Simulation summary

Compound, Space group, Case, expt., Method, Remark, Result
Ta4Ni3, P6/mmm, -, -, HSEsol, -, calculated bandgap energy 0.00 eV
ZrSnO4, P2_1/c, -, -, DFT-r2SCAN, -, volume 12.5 A^3/atom
NiPdIn2, P4/mmm, -, -, SCAN, doubtful: it includes the strain energy of another functional's geometry, formation energy referenced to the Pm-3m phases of PdIn and NiIn 32.51 meV/atom
MgCd4O5, I4/m, "(100) biaxial strain, ε = -2%", -, DFT-r2SCAN, -, frequency of the lowest Γ-point optical mode (negative values denote imaginary frequencies) 105.2 cm-1
BaBi2O4, Cmcm, -, -, DFT-r2SCAN, -, frequency of the lowest Γ-point optical mode (negative values denote imaginary frequencies) -146.5 cm-1
Ta2Mo2CN3, Pmm2, -, -, DFT-HSE06, -, "near-Fermi-level density of states (DOS, window half-width ≈ 0.2 eV) 0.306 states/eV per atom"
Ca3ZnO4, Cmmm, -, -, rigid-ion Morse (force field), -, B0 126 GPa
Mg4Bi2O, I4/mmm, -, -, MS-PBEl, -, volume 20.7 A^3/atom
cadmium germanium diphosphide chalcopyrite, -, "[001] axis strained by -1.5%, remaining dimensions unchanged", -, optB88-vdW, without LO-TO splitting, top zone-centre optical mode 362 cm-1
Ti3HfC2N2, Cmmm, -, -, DFT-PBEsol, -, electrical resistivity at 300 K 18.2 uOhm cm
Nb2PdC, R-3m, -, -, DFT-HSE06, without LO-TO splitting, top zone-centre optical mode 674 cm-1
ZnIn4As4S, R3m, on the lattice of ZnIn4P4S, -, DFT-r2SCAN, -, "average nearest-neighbor distance ⟨dNN⟩ 2.490 Å; ⟨dNN⟩ (As site, 4-fold coordination) 2.538 Å"
Sr2MnO3, Immm, -0.5% uniaxial strain along [010], -, DFT-r2SCAN, -, lattice parameter a 3.581 Å; b lattice parameter 3.874 Å; c 12.70 Å; ρ_calc 5.242 g/cc; average nearest-neighbor distance ⟨dNN⟩ 2.138 Å; smallest first-neighbour distance of oxygen 1.937 Å
VTi2SiC4, P3m1, uniaxial [11-20] strain of -1%, -, DFT-r2SCAN, -, avg. transverse strain εT 0.286 %
SrTiPt, P4/nmm, -, -, DFT-HSE06, -, volume 25.2 A^3/atom
ScMoC2, P63/mmc, -, -, DFT (LDA), -, "near-Fermi-level density of states (DOS, window half-width ≈ 0.2 eV) 0.648 states/eV per atom"
Sc3ZrAs2, P-4m2, -, -, DFT-PBEsol, -, volume 19.4 A^3/atom
Hg6SSe4Te, P3m1, -, -, Stillinger-Weber (force field), -, G_Hill 17.74 GPa; isotropic Young's modulus in the Voigt–Reuss–Hill (VRH) scheme 47.69 GPa; elastic tensor component C11 74.29 GPa; elastic tensor component C12 40.05 GPa; elastic tensor component C13 37.36 GPa; elastic tensor component C33 82.18 GPa
Ga3BP3Sb, Amm2, -, -, rev-vdW-DF2, -, enthalpy of formation -0.19 eV atom⁻¹
ZnAt2, P-3m1, -, -, r2SCAN+rVV10, -, CBM effective mass 0.36 m₀
ZnMoN2, P63/mmc, "+1.5% biaxial strain in the (10-10) plane, other dimensions held", -, DFT-r2SCAN, -, calculated minimum direct energy gap 1.619 eV
SrWF6, P312, -, -, BEEF-vdW, -, B0 29 GPa
In2AlNAs2, P3m1, -, -, DFT-PBEsol, -, volume 21.6 A^3/atom
Ba2V3O9, P2_1, "(001) biaxial strain, ε = +0.5%", -, DFT-PBEsol, -, total magnetic moment per atom 0.07 Bohr magnetons per atom
SrCaGe2Se4, P2/m, "+2.4% biaxial strain in (001), no Poisson relaxation", -, DFT-HSE06, -, calculated bandgap energy 1.94 eV
SbS2, C2/m, "(001) biaxial strain, ε = -0.5%", -, PET-MAD-S 1.6+D3(BJ) (machine-learned potential), -, frequency of the lowest Γ-point optical mode (negative values denote imaginary frequencies) 53.64 cm-1
In2Ga2As3Sb, P3m1, "[1-100] axis strained by +1.6%, remaining dimensions unchanged", -, DFT-r2SCAN, -, energy difference ΔE with respect to the unstrained lattice 1.943 meV/atom; axial stress under uniaxial loading (tensile positive) 1.468 GPa
BaNb2O6, C2/m, -0.8% uniaxial strain along [001], "unstrained BaNb2O6 (C2221): band gap = 3.77 eV (powder, diffuse reflectance)", GW (G0W0@r2SCAN), -, calculated bandgap energy 5.50 eV
SrCaCdAsSb, Cmc21, +2% uniaxial strain along [100], -, MACE-MPA-0 (machine-learned potential), -, frequency of the lowest Γ-point optical mode (negative values denote imaginary frequencies) 43.56 cm-1
BeHg4S3Te2, R3m, -, -, PET-MAD-S 1.6 (machine-learned potential), -, enthalpy of formation -0.24 eV atom⁻¹
TaW3, P4/mmm, -, -, LAK, -, volume 16.9 A^3/atom
CdGaAsSe, R3m, -, -, DFT-PBEsol, -, frequency of the lowest Γ-point optical mode (negative values denote imaginary frequencies) 42.03 cm-1